First-principles data

IrMoO5 [Amm2] (-0.8% (001) biaxial strain) was studied in r²SCAN, where its near-Fermi-level density of states (DOS, window half-width ≈ 0.2 eV) equals 0.236 states/eV per atom, its elastic strain energy equals 3.249 meV per atom and its avg. in-plane stress (+ = tension) equals -4.750 GPa.

An atomically thin sheet of ZrMo2O8 (biaxial in-plane strain ε = +2%) was studied in HSE06@PBE, where its calculated electronic band gap equals 5.05 eV.

Within PBEsol, CrMoN2 [P63/mmc] (+3.6% (0001) biaxial strain, out-of-plane dimension fixed) is found to have a mean nearest-neighbour distance of 2.097 angstrom, a distance from nitrogen to the closest atom in its first coordination shell of 2.065 angstrom and a longest N–neighbour distance in the first coordination sphere of 2.193 angstrom.

Within PBEsol, an atomically thin sheet of WS2 (biaxial in-plane strain ε = +1%) is found to have an IP of 5.78 eV.

Within LDA (VWN), CuInTe2 [C2/m] (+1% (100) biaxial strain) is found to have a near-Fermi-level density of states (DOS, window half-width ≈ 0.2 eV) of 0.665 states/eV per atom and a Fermi-surface average of v_F of 5.751 10⁵ m/s.

Sr2TiSnO6 [P4/mmm] was studied in rigid-ion Morse (force field), where its bulk modulus K equals 161 GPa.

Within HSE06, cubic perovskite PbSnO3 is found to have a calculated electronic band gap of 2.70 eV. In experiments on PbSnO3 (Fd-3m), the band gap is 2.8 eV (powder, UV-vis diffuse reflectance).

Within r²SCAN, Ti3WIrCu5 [Amm2] (at 2 GPa) is found to have a near-Fermi-level density of states (DOS, window half-width ≈ 0.2 eV) of 0.633 states/eV per atom.

Within WC, cubic perovskite BaMoO3 is found to have a near-Fermi-level density of states (DOS, window half-width ≈ 0.2 eV) of 0.391 states/eV per atom.

Within PBE, Cu6In3Al2GaO12 [P-31m] (-1% biaxial strain in the (0001) plane) is found to have an elastic strain energy of 2.247 meV per atom.

Within MACE-MPA-0 (machine-learned potential), Pb2TiAsO6 [Fm-3m] (at 4 GPa) is found to have a V/N of 12.5 Å3/atom.

AlNbO4 [P-4m2] was studied in WC (remark: doubtful), where its directional harmonic mean hole mass ⟨1/m_h*⟩⁻¹ equals 1.032 m_0.